cadmium diphosphide (space group I4122, tetragonal), [110], [001] shear strain component = +1.5%; PBE0@PBE; calculated energy band gap 1.9 eV [experiment: unstrained CdP2 (P43212): band gap 2.06 eV (single crystal, 300 K)]
GaAl2B2As5 (space group Imm2), -3% uniaxial strain along [100], other dimensions held; r2SCAN; calculated energy band gap 0.5 eV
PdCd (space group P-6m2, hexagonal), at the lattice parameters of AgCd; PBEsol; calculated energy band gap 0.0 eV
BeZn2SSe2 (space group P3m1); PBEsol; calculated energy band gap 1.9 eV
Sn5ZnO6 (space group P4mm); r2SCAN+rVV10; calculated energy band gap 0.6 eV
BaPb2Sn3O9 (space group P4/mmm, tetragonal); PBE; calculated energy band gap 0.8 eV
Cr2AlNbSe6 (space group R3, rhombohedral), under biaxial strain of +0.75% in the (0001) plane; PBE; calculated energy band gap 0.0 eV
stannous oxide (space group Cmce, orthorhombic); PBE+rVV10L; calculated energy band gap 1.3 eV [experiment: SnO (P4/nmm): band gap 0.7 eV (indirect, optical absorption)]
In2NAs (space group P-4m2, tetragonal), at the lattice parameters of In2NP; HSEsol; calculated energy band gap 0.0 eV
KLaAl2As2 (space group Pm); HSE06@PBE (remark: doubtful: the step to a band edge, which was taken from another method's bands, may not hold here); calculated energy band gap 0.4 eV
Li4Cl3Br (space group C2/m), -2.4% biaxial strain in the (010) plane; PBE0@PBE; calculated energy band gap 7.9 eV
CuAl5 (space group P-3m1), -4.5% uniaxial strain along [0001], other dimensions held; PBEsol; calculated energy band gap 0.0 eV
strontium zirconium oxide (space group P4mm, tetragonal); HSE06@PBE; calculated energy band gap 5.2 eV
magnesium difluoride (space group P3121, trigonal); GW (G₀W₀@PBE); calculated energy band gap 11.2 eV [experiment: MgF2 (P42/mnm): band gap 12.2 eV]
HfZrTi2O8 (space group P2, monoclinic); LDA; calculated energy band gap 2.7 eV
K2TaNbO6 (space group Pm), +4.5% uniaxial strain along [001]; mBJ; calculated energy band gap 2.5 eV [experiment: unstrained KTa0.5Nb0.5O3 (alloy): band gap 3.6 eV]
Ga4PN3 (space group P-43m, cubic); PBE0; calculated energy band gap 1.3 eV
wurtzite cadmium(II) sulfide (space group P63mc, hexagonal); GW (G₀W₀@LDA); calculated energy band gap 2.0 eV [experiment: band gap 2.42 eV (wurtzite, at Γ)]
YAlPAs (space group R3m, rhombohedral); PBE; calculated energy band gap 1.2 eV
Mg3PAs (space group Cmme, orthorhombic), under biaxial strain of -3% in the (100) plane; HSE06@PBE; calculated energy band gap 1.4 eV
ZrPtS4 (space group P2/m, monoclinic), +3% axial strain in the [001] direction; PBE0@PBE; calculated energy band gap 1.8 eV
D022 hafnium trialuminide (space group I4/mmm, tetragonal); BLYP; calculated energy band gap 0.0 eV
MnGeS2 (space group C2/m), -1.5% biaxial strain in the (001) plane; HSE06; calculated energy band gap 1.1 eV
BaSnO2 (space group R3m, rhombohedral); PBE0@PBE; calculated energy band gap 3.3 eV